{"formula": "Ga2SeS", "case": "neutral Ga on the Se site in a sheet, 36-atom simulation cell", "xc": "DFT (PBE)", "theoretical largest energy gap near the Fermi level [eV]": 0.793, "theoretical energy gap between occupied and unoccupied states [eV]": 0.000}
{"formula": "cobalt nickel boride CoNiB2", "sg": "Pmn2_1", "xc": "PET-OMat-S (machine-learned potential)", "frequency of the lowest Γ-point optical mode (negative values denote imaginary frequencies) [cm-1]": 186.4}
{"formula": "lithium calcium magnesium silicide Li4CaMgSi2", "sg": "R3m", "case": "(11-20) face, 6.7 Å thick film", "xc": "r2SCAN+D4", "ionisation energy [eV]": 3.53}
{"formula": "CsI3", "sg": "Pnma", "case": "(001) surface, 15.1 Å film", "xc": "r2SCAN meta-GGA", "γ_surf [J m-2]": 0.09}
{"formula": "Al2SeS", "sg": "R3m", "xc": "HSE06@PBE", "theoretical lowest direct bandgap [eV]": 3.239}
{"formula": "Ti2WMoAl12", "sg": "I4/mmm", "case": "neutral Al-on-Ti antisite, 32-atom cell, from the pure elements", "xc": "DFT (PBE)", "remark": "doubtful: it includes the strain energy of another functional's geometry", "energy of formation [eV]": 3.16}
{"formula": "cobalt", "case": "(10-10) film, thickness ≈ 11 Å, Ru substituted for the outermost Co", "xc": "DFT (PBE)", "total magnetic moment per atom [μB per atom]": 1.36}
{"formula": "molybdenum nickel silicide MoNiSi", "sg": "F-43m", "case": "(110) face, 9.8 Å thick film", "xc": "PET-OMat-S (machine-learned potential)", "γ_surf [J m-2]": 1.62}
{"formula": "SnGe3Si8", "sg": "P1", "case": "neutral O interstitial, 24-atom simulation cell", "xc": "DFT (PBE)", "theoretical energy gap between occupied and unoccupied states [eV]": 0.101, "theoretical largest energy gap near the Fermi level [eV]": 0.237}
{"formula": "3C-silicon carbide", "sg": "F-43m", "xc": "HSE06 hybrid DFT", "theoretical VBM–CBM gap [eV]": 2.24, "measured": "band gap 2.3 eV"}
{"formula": "GaAl2P3", "sg": "I-4m2", "xc": "PBE+D3", "remark": "doubtful: it includes the strain energy of another functional's geometry", "E_f [eV atom⁻¹]": -0.57}
{"formula": "sodium lithium chloride NaLi3Cl4", "sg": "Pm-3m", "xc": "r2SCAN meta-GGA", "highest zone-center phonon frequency of the computed cell [cm-1]": 296.3}